Simulation summary

## corundum-type indium oxide (space group R-3c), V_In^{0} defect, 30-atom cell
PBE results
net μ_spin per cell: 3 μB
max. atomic spin moment ms: 0.482 μB

## Al3GaN4 (space group Pm)
HSE06@PBE results
calculated largest Eg near the Fermi energy: 4.907 eV
calculated highest occupied to lowest unoccupied eigenvalue gap: 4.907 eV
experimental value: Al0.75Ga0.25N (alloy, wurtzite, P63mc): band gap = 5.25 eV (film, 300 K, deep-UV photoluminescence)

## LiMgAs (space group P4/nmm), (100) surface, 7.9 Å film
PBEsol results
valence band maximum below the vacuum level: 3.46 eV

## Cu2Zn3Ca (space group P6/mmm)
vdW-DF-cx results
remark: doubtful
energy of mixing ΔE_mix (reference states: CaZn5 and CaCu5, both in space group P6/mmm): -38.27 meV atom⁻¹

## zinc oxide, V_Zn^{0} defect, 36-atom cell
r2SCAN results
net μ_spin per cell: 2 μB
max. atomic spin moment ms: 0.261 μB

## (100) theta-alumina surface, 11.6 Å film
HSE06@PBE results
electron affinity (EA): 2.22 eV
experimental value: Al2O3 (phase not stated): electron affinity = 1.92 eV

## Zr5Al2C3 (space group C2/m), neutral Al vacancy, 30-atom cell
r2SCAN+D3(BJ)-ATM results
N(E) within ~0.4 eV of EF: 0.373 states/eV per atom

## GeSi3 (space group R3m), V_Si^{0} defect (next to 3 Ge and 1 Si), 28-atom cell
PBE results
remark: doubtful
net μ_spin per cell: 0.222 μB
max. atomic spin moment ms: 0.045 μB

## Mo3W2NbS6Se6 (space group P-62m)
rev-vdW-DF2 results
volume: 19.3 Å³ per atom

## SnAl2Zn3O8 (space group Cm), Pb_Al defect (site 2 of 2), 1 in 4
r2SCAN results
unit cell dimension a: 17.32 Å
b: 3.250 Å
lattice constant c: 5.709 Å
⟨dNN⟩ (dopant site, 5-fold coordination): 2.191 Å
relative change in volume per atom: 6.778 %

## (11-20) rhombohedral bismuth surface (space group R-3m), 6.9 Å film
PBE results
calculated band gap: 0.18 eV
experimental value: bulk Bi (R-3m): smallest direct gap = 0.01 eV (0 K, L-point gap of a semimetal, indirect band overlap)

## (11-20) In5P4As surface (space group R3m), 4.2 Å film
LDA results
electron affinity (EA): 3.71 eV

## InGa4Al2Sb7 (space group P1), Ge substituting for Al (site 2 of 2), 1 in 4
PBEsol results
calculated highest occupied to lowest unoccupied eigenvalue gap: 0.000 eV

## Ir2WNbO8 (space group Cmmm), V_O^{0} defect (next to 2 Ir and 1 Nb), 24-atom cell, from the pure elements
PBEsol results
formation enthalpy: 3.74 eV

## AlInN2 (space group P-4m2)
r2SCAN results
volume: 12.8 Å³ per atom

## Hf2ZnMgO6 (space group R3)
MACE-MPA-0+D3(BJ) (machine-learned potential) results
Debye temperature (elastic): 477.2 K

## InAlSe2, sheet
r2SCAN results
remark: doubtful
electron affinity (EA): 4.33 eV

## SrCuSb (space group P63/mmc)
r2SCAN results
remark: doubtful
N(E) within ~0.4 eV of EF: 0.089 states/eV per atom

## SnHfS3Se (space group P3m1), V_S^{0} defect (site 2 of 3), 24-atom cell
r2SCAN+rVV10 results
remark: doubtful: the moment doesn't fit the electron count, so bands are partly filled on this k-mesh
net μ_spin per cell: 1.524 μB
max. atomic spin moment ms: 0.221 μB

## (110) AuCoMn2 surface (space group P4/mmm), 4.2 Å film
PBE results
remark: not the ground state; doubtful
N(E) within ~0.2 eV of EF: 0.677 states/eV per atom
spin polarisation in the vicinity of the Fermi level: -19.62 %

## (100) RhLaGe3 surface (space group I4mm), 8.9 Å film
PET-OMAD-S (machine-learned potential) results
specific surface energy: 0.95 J m-2

## SnSi3 (space group P3m1)
PW91 results
remark: doubtful: it includes the strain energy of another functional's geometry
E_form: 0.15 eV per atom

## SnCoNa2O4 (space group C2/m)
r2SCAN results
max. atomic spin moment ms: 2.579 μB

## scandium oxide (space group P-3m1)
PBEsol results
unit cell dimension a: 3.356 Å
lattice constant c: 5.538 Å
D_calc: 4.240 g cm⁻³
⟨dNN⟩: 2.093 Å
shortest nearest-neighbor distance: 2.022 Å
experimental value: Sc2O3 (Ia-3): density = 3.864 g/cm³ (powder, given as specific gravity)

## Ru5NbTaTi3 (space group Pm)
MACE-MPA-0 (machine-learned potential) results
Hill shear modulus: 54.32 GPa
Hill-averaged Young's modulus: 150.4 GPa
highest Γ-point phonon frequency of the simulation cell: 292.0 cm-1
energy of mixing ΔE_mix (reference states: Ti3Nb2Ru5 and Ti3Ta2Ru5, both in space group P2/m): 1.351 meV atom⁻¹
Poisson's ratio (Voigt–Reuss–Hill average): 0.385
speed of sound (longitudinal, polycrystalline): 5.340 km/s

## NiCo2Si6 (space group Immm)
LDA results
remark: doubtful: it includes the strain energy of another functional's geometry
E_form: -0.50 eV per atom

## Cu6TeS2Se3 (space group P3m1)
MACE-MPA-0 (machine-learned potential) results
volume: 20.1 Å³ per atom

## (110) niobium surface, 13.9 Å film
PBEsol results
N(E) within ~0.2 eV of EF: 1.375 states/eV per atom

## (11-20) ZnCuSe2 surface (space group R3m), 4.0 Å film
PBE results
specific surface energy: 0.30 J m-2

## Pt3Zn3Al2 (space group Pm), neutral Pt vacancy (site 2 of 3), 32-atom cell, from the pure elements
PET-MAD-S 1.6 (machine-learned potential) results
formation enthalpy: 1.72 eV

## (0001) hexagonal vanadium disilicide surface, 6.3 Å film
PET-OMat-S (machine-learned potential) results
specific surface energy: 1.99 J m-2

## LiYHfZr (space group P3m1)
PET-OMat-S (machine-learned potential) results
elastic stiffness coefficient c44: 12.83 GPa
Poisson's ratio (Voigt–Reuss–Hill average): 0.315